Simulation summary

tetragonal rutile SnO2
functional: PET-MAD-S 1.6 (machine-learned potential)
B_0: 201 GPa
experiment: bulk modulus 212.3 GPa (adiabatic)

rhombohedral ordered ZrGe0.5Si0.5O4 (R3m), pressure: 6 GPa
functional: DFT (PBE)
lattice parameter a: 5.838 Å
length of lattice vector c: 28.73 Å
volumetric mass density: 2.415 g cm⁻³
average nearest-neighbor distance: 1.704 Å
smallest first-neighbour distance of silicon: 1.610 Å
longest Si–X distance (X = first-shell neighbor): 1.614 Å

cubic Ag3Ta (Pm-3m)
functional: PET-MAD-S 1.6 (machine-learned potential)
elastic modulus C11: 120.6 GPa
elastic modulus C12: 126.8 GPa
elastic modulus C44: 47.55 GPa

ScNaI4, 2D form
functional: DFT (PBEsol)
average nearest-neighbor distance: 2.902 Å
vertical height h between the lowest and highest atoms: 3.373 Å
lattice parameter a: 4.192 Å
lattice parameter b: 7.717 Å
⟨d_NN⟩ (Sc site, 6-fold coordination): 2.885 Å

hexagonal Co6HfGe6 (P6/mmm), -2.4% axial strain along [1-100] at fixed cross-section
functional: SevenNet-l3i5 (machine-learned potential)
energy relative to the unstrained structure: 5.491 meV/atom
uniaxial normal stress (compression negative): -5.722 GPa

cubic MoRe3O12 (Im-3m)
functional: MACE-MPA-0 (machine-learned potential)
mean atomic volume: 13.8 A^3/atom

trigonal FeMoPBi (P3m1), +2.25% [0001]/[1-100] shear strain
functional: DFT (PBE)
remark: doubtful: it includes the strain energy of another functional's geometry
energy relative to the unstrained structure: 2.325 meV/atom

hexagonal ScN (P-6m2)
functional: DFT (PBEsol)
mean atomic volume: 11.5 A^3/atom
experiment: ScN (Fm-3m): volume 11.39 Å³/atom (diffraction)

Na3CuO3 (P42/mnm)
functional: DFT (PBEsol)
E_form: -1.18 eV per atom

cubic PtAl3 (Pm-3m)
functional: MACE-MPA-0 (machine-learned potential)
B_0: 140 GPa

monoclinic ordered PdNiGe0.5Si1.5 (Pm), (001) plane strained biaxially by +1%
functional: DFT (PBEsol)
mean atomic volume: 13.7 A^3/atom

RuMo2Si6 (P-3m1)
functional: r2SCAN meta-GGA
volumetric mass density: 5.562 g cm⁻³
average nearest-neighbor distance: 2.458 Å
lattice parameter a: 3.660 Å
length of lattice vector c: 11.87 Å
⟨d_NN⟩ (Mo site, 8-fold coordination): 2.591 Å

orthorhombic W3TaN4 (Amm2), (001) plane strained biaxially by +2%
functional: DFT (PBE)
lattice parameter a: 2.951 Å
lattice parameter b: 5.919 Å
length of lattice vector c: 9.890 Å
volumetric mass density: 15.16 g cm⁻³
average nearest-neighbor distance: 2.216 Å
smallest first-neighbour distance of nitrogen: 2.205 Å

orthorhombic RuOS (Cmmm)
functional: vdW-DF-C09
electronic density of states near the Fermi level (within about 0.2 eV): 0.638 states/eV per atom

orthorhombic NiPtGe2 (Pmn2_1)
functional: revPBE
remark: doubtful: it includes the strain energy of another functional's geometry
E_form: -0.34 eV per atom

trigonal MoNbN2 (P-3m1)
functional: DFT-LDA
electronic density of states near the Fermi level (within about 0.2 eV): 0.401 states/eV per atom
average Fermi velocity: 5.876 10⁵ m/s

monoclinic ordered Ta0.25Nb0.75P (C2), (010) plane strained biaxially by -1.5%
functional: DFT (PBEsol)
lattice parameter a: 4.621 Å
lattice parameter b: 11.45 Å
length of lattice vector c: 4.621 Å
volumetric mass density: 7.927 g cm⁻³
average nearest-neighbor distance: 2.501 Å
smallest first-neighbour distance of niobium: 2.501 Å

cubic Ti4CN3 (Pm-3m), uniaxial strain ε = +1% along [110]
functional: PET-OMat-S (machine-learned potential)
mean atomic volume: 9.8 A^3/atom

trigonal Ge5C7 (P3m1), (0001) plane strained biaxially by -2%
functional: rVV10
strain perpendicular to the (0001) plane: 0.164 %

HfZrSn4S12, sheet, +2% uniaxial strain along a shortest lattice vector
functional: DFT (PBE)
computed minimum direct energy gap: 1.133 eV

SrHgPCl (Pmm2)
functional: r²SCAN+D3(BJ)-ATM
electron effective mass: 0.30 m_0

orthorhombic NiPt2Co (Pmmm)
functional: EAM (force field)
B_0: 224 GPa

rhombohedral WS2 (R-3m)
functional: GFN1-xTB (tight binding)
electronic density of states near the Fermi level (within about 0.2 eV): 0.347 states/eV per atom
average Fermi velocity: 4.504 10⁵ m/s

rhombohedral ordered In0.5Ga0.5S (R3m), (0001) plane strained biaxially by +1%
functional: PBE+D3(BJ)
mean atomic volume: 23.9 A^3/atom

Li2RhAlO4 (P-3m1)
functional: DFT (PBEsol)
lattice parameter a: 2.987 Å
length of lattice vector c: 11.10 Å
volumetric mass density: 4.025 g cm⁻³
average nearest-neighbor distance: 1.821 Å

HfTiSi2 (Pmc21), +2.4% uniaxial strain along [100]
functional: DFT (PBEsol)
computed electronic band gap: 0.00 eV

Bi2InSbTe6, sheet, +0.5% biaxial strain in its plane
functional: optB88-vdW
remark: doubtful
E_vac − E_CBM: 4.69 eV

tetragonal VKRb2F7 (P4/mbm)
functional: PBE+U
maximum spin magnetic moment on a single atom: 0.980 Bohr magnetons

MoTaSe4, 2D form, +1% in-plane uniaxial strain perpendicular to the shortest lattice vector
functional: r2SCAN meta-GGA
electronic density of states near the Fermi level (within about 0.2 eV): 0.496 states/eV per atom
energy relative to the unstrained structure: 0.929 meV/atom
uniaxial membrane stress (negative in compression): 0.995 N/m

WTe2, 2D form
functional: DFT (PBEsol)
E_vac − E_CBM: 3.51 eV

rhombohedral ordered Mg0.5Zn0.5O (R-3m), (0001) plane strained biaxially by -2%
functional: WC
electron effective mass: 0.27 m_0

VWSe4, sheet, +4% biaxial strain in its plane
functional: vdW-DF-cx
magnetic moment per atom: 0.05 Bohr magnetons per atom